First-principles data

LaTeSe2O (P4/nmm), +2.25% biaxial strain parallel to (001) by DFT-r2SCAN -> strain perpendicular to the (001) plane -1.382 %
Ba3In2P4 (C2/c) by DFT-r2SCAN -> cell length a 14.06 Å, unit cell dimension b 10.91 Å, unit-cell edge length c 7.124 Å, crystal density 4.652 g cm⁻³, mean NN distance 2.784 Å, β angle of the conventional unit cell 90.33 deg
YScTl2Se4 (P2/m) by DFT-HSE06 -> calculated smallest direct gap 1.622 eV
ScTa2Ga4 (I4/mmm), -0.75% biaxial strain in the (001) plane by mBEEF -> electronic DOS in a window of about ±0.2 eV centered on the Fermi energy 0.363 states/eV per atom
YSc2Ga3N6 (Cm) by DFT-PBEsol -> ΔE_f -1.00 eV atom⁻¹
HfNbMn2 (P4/mmm) by MGGAC -> total magnetic moment per atom 0.12 Bohr magnetons per atom
CrFeIr2 (P2/m) by PET-OMat-S (machine-learned potential) -> mean atomic volume 12.7 Å³ per atom
C6H18B3Cl6N3Ge3 (R3c) by TM -> directional harmonic mean hole mass ⟨1/m_h*⟩⁻¹ 6.202 m₀
Te2SeSO8 (Cm), uniaxial strain ∥ [100]: -2.4% by mBEEF -> calculated E_g 3.33 eV
MnFe3Al4 (P4/mmm) by MACE-MPA-0 (machine-learned potential) -> C44 138.5 GPa, Poisson's ratio (Voigt–Reuss–Hill average) 0.241, polycrystalline longitudinal sound velocity 6.602 km/s, isotropic aggregate V_S 3.856 km/s, Debye temperature Θ_D from the average sound velocity 555.5 K
L12 TiPd3, uniaxial strain ∥ [111]: -2.4% by DFT-HSE06 -> electronic DOS in a window of about ±0.2 eV centered on the Fermi energy 0.251 states/eV per atom, mean magnitude of the group velocity on the Fermi surface 3.959 10⁵ m/s, energy relative to the unstrained structure 8.482 meV per atom, applied uniaxial stress (σ > 0 for tension) -7.421 GPa
KLiZnTe2 (I-4m2) by DD-RSH-CAM -> calculated smallest direct gap 2.893 eV
C6H6N2O4S (Cc), strained +2.25% in shear between [001] and [010] by HSE06+D3 (remark: doubtful) -> effective mass of electrons 4.65 m₀
rock-salt cadmium telluride (Fm-3m) by DFT-HSE06 -> mean atomic volume 28.0 Å³ per atom [experiment: CdTe (F-43m): volume 34.01 Å³/atom (diffraction)]
Ga7NP3As3 (R3m) by DFT-r2SCAN -> mean atomic volume 20.0 Å³ per atom
CoPt2Ni9 (P4/mmm), +1.6% uniaxial strain along [100] by DFT-r2SCAN -> mean atomic volume 11.5 Å³ per atom
α-gadolinium metal by DFT-PBEsol -> crystal density 8.328 g cm⁻³, mean NN distance 3.516 Å, cell length a 3.564 Å, unit-cell edge length c 5.702 Å, average of the 12 shortest interatomic distances from the Gd site 3.540 Å [experiment: density 7.95 g/cm³ (298 K), a = 3.63, c = 5.78 Å (cph)]
Ba3HfMn2O9 (P-3m1) by DFT-HSE06 -> calculated E_g 2.76 eV
Ga2Al2N3P (Cm) by MS2 -> electronic DOS in a window of about ±0.2 eV centered on the Fermi energy 0.025 states/eV per atom
CsLaSTe (R3m) by LAK -> calculated E_g 2.01 eV
ZnV2O4 (I41/amd), +3% biaxial strain in the (001) plane by DFT-HSE06 -> total magnetic moment per atom 0.00 Bohr magnetons per atom
L12 PtCo3 by PET-OMat-S (machine-learned potential) -> mean atomic volume 12.2 Å³ per atom
Co2AgCu (Cm) by SevenNet-l3i5 (machine-learned potential) -> isotropic shear modulus μ (Hill approximation) 48.28 GPa, isotropic Young's modulus in the Voigt–Reuss–Hill (VRH) scheme 131.0 GPa, maximum zone-centre phonon frequency ω_max of the modelled cell 280.9 cm-1, ΔE relative to the P4mm configuration -5.941 meV per atom, Poisson's ratio (Voigt–Reuss–Hill average) 0.357, polycrystalline longitudinal sound velocity 4.863 km/s
gallium(II) sulfide (R-3m), uniaxial strain ∥ [11-20]: +1.2% by PET-OMAD-S+D3(BJ) (machine-learned potential) -> mean atomic volume 20.4 Å³ per atom [experiment: unstrained GaS (P63/mmc): volume 21.57 Å³/atom (diffraction)]
ordered Hf0.5Ti0.5VGe (Cmcm) by DFT (LDA) -> electronic DOS in a window of about ±0.4 eV centered on the Fermi energy 0.656 states/eV per atom
Ir3Si2 (P-3m1), -2% biaxial strain parallel to (0001) by DFT-HSE06 -> electronic DOS in a window of about ±0.2 eV centered on the Fermi energy 0.170 states/eV per atom
Si2CN4 (Aea2), +1% uniaxial strain along [010] by DFT-PBEsol -> mean atomic volume 13.4 Å³ per atom
RuIn3 (P42/mnm), -2.4% uniaxial strain along [100] by DFT-HSE06 -> unit-cell edge length c 7.352 Å, crystal density 8.360 g cm⁻³, mean NN distance 2.647 Å, shortest In–X distance (X in the first shell) 2.607 Å, maximum first-shell In–neighbour separation r_max 2.808 Å, mean transverse normal strain 0.828 % [experiment: unstrained RuIn3 (P42/mnm): a = 7.003, c = 7.247 Å (diffraction)]
ScSbY2O6 (R3) by DFT-r2SCAN -> ΔE_f -3.17 eV atom⁻¹
C6H12N2O8 (P-1) by r2SCAN+D3(BJ)-ATM (remark: doubtful) -> effective mass of electrons 5.91 m₀
ordered Hf0.5Ti0.5O2 (P-421m), -0.5% biaxial strain parallel to (001) by DFT-PBEsol -> ε(0) 107.6 [experiment: unstrained Hf0.5Ti0.5O2 (Pbcn): static permittivity 33.3 (ceramic, quenched (high) form)]
Mg2PN3 (Cmc21), uniaxial strain ∥ [010]: +1.2% by DFT-PBEsol -> mean atomic volume 10.8 Å³ per atom [experiment: unstrained Mg2PN3 (Cmc21): volume 10.87 Å³/atom (diffraction)]